DFT results

compound	symmetry	case	measured	functional	remark	result
AsNS2Cl6	Immm	on the lattice of SbNS2Cl6	-	evGW0@r2SCAN	-	calculated smallest direct gap 4.119 eV
BeZnTe2	P-4m2	+1.5% biaxial strain in the (001) plane	-	HSE06@PBE	-	calculated smallest direct gap 2.728 eV
fcc Ar	-	-	band gap = 14.16 eV (limit of the j=3/2 exciton series)	DD-r2SCANH	-	calculated smallest direct gap 14.49 eV
ordered Mg0.75Hg0.25Se0.5Te0.5	#38	-	-	AM05	-	calculated smallest direct gap 1.121 eV
TeSe3O8	#6	uniaxially strained by +2% along [010]	-	DD-r2SCANH	-	calculated smallest direct gap 5.676 eV; median energy of the optical transitions 9.058 eV
C2N4O4Te3	#15	uniaxially strained by +3% along [100]	-	optB86b-vdW	-	calculated smallest direct gap 0.746 eV
ordered PbCdS0.5Se1.5	#8	-	-	sX-LDA	-	calculated smallest direct gap 1.108 eV
Sn8GeSi7	P-4	-	-	WC	doubtful: the gap is so narrow that the bands may be crossed or inverted	calculated smallest direct gap 0.163 eV
high quartz (SiO2)	-	-	SiO2 (P42/mnm): optical gap = 8.75 eV (single crystal, 290 K, optical absorption threshold)	GW (G0W0 from PBE)	-	calculated smallest direct gap 8.952 eV
HfSn2F8	#12	biaxial ε_∥ = +0.75%, (001) plane	-	GW (G0W0 from HSE06)	-	calculated smallest direct gap 7.018 eV
C10H10Cl2CdN6O2	#2	+2.4% equibiaxial strain in (001), other strain components zero	-	r2SCANh	-	calculated smallest direct gap 3.784 eV
InCu2BTe4	#82	-	-	evGW0@r2SCAN	-	calculated smallest direct gap 1.441 eV
Wadsley–Roth WNb12O33	-	biaxial ε_∥ = +1%, (100) plane	-	DFT (LDA)	-	calculated smallest direct gap 2.056 eV
Al2Ca2Te5	#164	-	-	PBEsol+D3	-	calculated smallest direct gap 0.301 eV
Al2MgCaO5	#8	-	-	sX-LDA	-	calculated smallest direct gap 4.458 eV; median energy of the optical transitions 11.86 eV
double perovskite MoZnBa2O6	-	-	-	DD-RSH-CAM	-	calculated smallest direct gap 4.622 eV
GaInS3	#169	uniaxial [0001] strain of -4.5%, laterally clamped	unstrained GaInS3 (P61): band gap = 2.73 eV (imaging spectroscopic ellipsometry)	DFT-PBEsol	-	calculated smallest direct gap 2.069 eV
C6H4ClNO2	#1	under an applied pressure of 2 GPa	-	HSE06+D3(BJ)	-	calculated smallest direct gap 4.318 eV
C16H4Cl4N4	#2	+1% equibiaxial strain in (010), other strain components zero	-	GW (G0W0 from HSE06)	-	calculated smallest direct gap 3.405 eV
COTe	R3m	at 2 GPa	-	HISS	-	calculated smallest direct gap 3.858 eV; hole mass (harmonic mean over directions) 1.050 m_e
PdCs2F3I	#38	-	-	HSEsol	-	calculated smallest direct gap 2.523 eV
Cd2Mg5S4Se3	R3m	-	-	DFT-HSE06	-	calculated smallest direct gap 2.477 eV
InSe	#186	-	InSe (rhombohedral, R3m): smallest direct gap = 1.35 eV	HSE06+D3(BJ)	-	calculated smallest direct gap 1.173 eV
Sr2CaMgCl8	Cmmm	+1% biaxial strain in the (100) plane	-	MN12-SX	-	calculated smallest direct gap 5.779 eV
CdAg2SiSSe3	#8	-	-	DFT-HSE06	-	calculated smallest direct gap 1.600 eV; hole mass (harmonic mean over directions) 0.692 m_e
CuLiPb2S2F2	#115	biaxial ε_∥ = -2.4%, (001) plane	-	DFT-HSE06	-	calculated smallest direct gap 2.341 eV; hole mass (harmonic mean over directions) 0.834 m_e; energy relative to the unstrained cell 7.491 meV/atom; mean in-plane stress, positive in tension -2.591 GPa
YF3	#194	-	-	PBE0-1/3	-	calculated smallest direct gap 11.82 eV
A-type Pm2O3	-	-	-	DD-RSH-CAM	4f levels left out	calculated smallest direct gap 6.743 eV
ordered LiGaSe1.5Te0.5	#5	using the Li2Ga2S3Te cell parameters	-	DFT (LDA)	-	calculated smallest direct gap 2.203 eV
RaAs2O6	P-31m	+1.6% uniaxial strain along [1-100]	-	DFT-HSE06	-	calculated smallest direct gap 5.378 eV; energy relative to the unstrained cell 2.131 meV/atom; uniaxial stress, positive in tension 3.179 GPa
HgAg2SiSe2Te2	#6	uniaxially strained by -1.2% along [001]	-	DFT-r2SCAN	doubtful: the gap is so narrow that the bands may be crossed or inverted	calculated smallest direct gap 0.134 eV
Sc2Si4O11	#2	uniaxially strained by -0.8% along [100]	-	r2SCAN+D3(BJ)	-	calculated smallest direct gap 4.712 eV